{"formula": "Y2BiO2", "sg": "I4/mmm", "xc": "r2SCAN, from the optical spectrum", "intraband plasma energy ħω_p [eV]": 4.81}
{"formula": "Zr2Se3", "sg": "C2/m", "xc": "r2SCAN, from the optical spectrum", "intraband plasma energy ħω_p [eV]": 3.72}
{"formula": "CrB-type HfAl", "sg": "Cmcm", "xc": "r2SCAN, from the optical spectrum", "intraband plasma energy ħω_p [eV]": 4.82}
{"formula": "Ba3Pd2Au3", "sg": "P-62m", "xc": "r2SCAN, from the optical spectrum", "intraband plasma energy ħω_p [eV]": 2.94}
{"formula": "Ti5Si3B", "sg": "P63/mcm", "xc": "r2SCAN, from the optical spectrum", "intraband plasma energy ħω_p [eV]": 3.02}
{"formula": "Ti5In2Sn", "sg": "I4/mmm", "xc": "r2SCAN, from the optical spectrum", "intraband plasma energy ħω_p [eV]": 2.00}
{"formula": "BaCuSn2", "sg": "Cmcm", "xc": "r2SCAN+rVV10, from the optical spectrum", "intraband plasma energy ħω_p [eV]": 4.18}
{"formula": "Fe2CoAl", "sg": "F-43m", "xc": "r2SCAN, from the optical spectrum", "intraband plasma energy ħω_p [eV]": 6.35}
{"formula": "Sc8C3OS4", "sg": "R-3m", "xc": "r2SCAN, from the optical spectrum", "intraband plasma energy ħω_p [eV]": 3.74}
{"formula": "Ti2Mo4Si5", "sg": "Ibam", "xc": "r2SCAN, from the optical spectrum", "intraband plasma energy ħω_p [eV]": 2.59}
{"formula": "Sc3CoSi3", "sg": "C2/m", "xc": "r2SCAN, from the optical spectrum", "intraband plasma energy ħω_p [eV]": 1.84}
{"formula": "orthorhombic SrRuO3", "xc": "r2SCAN, from the optical spectrum", "intraband plasma energy ħω_p [eV]": 2.98, "measured": "SrRuO3 (Pnma): plasma energy 3.41 eV (film, Drude-Lorentz fit to ellipsometry)"}
{"formula": "Fe2Co3Si", "sg": "Cmmm", "xc": "r2SCAN, from the optical spectrum", "intraband plasma energy ħω_p [eV]": 5.27}
{"formula": "BiSc3Te2", "sg": "Immm", "xc": "r2SCAN+D4, from the optical spectrum", "intraband plasma energy ħω_p [eV]": 4.19}
{"formula": "HfTaAs", "sg": "Pnma", "xc": "r2SCAN, from the optical spectrum", "intraband plasma energy ħω_p [eV]": 3.33}
{"formula": "Sr4NiZn3", "sg": "Pm", "case": "wavelength: 555, thickness: 200", "xc": "r2SCAN, from the optical spectrum", "intraband plasma energy ħω_p [eV]": 2.97}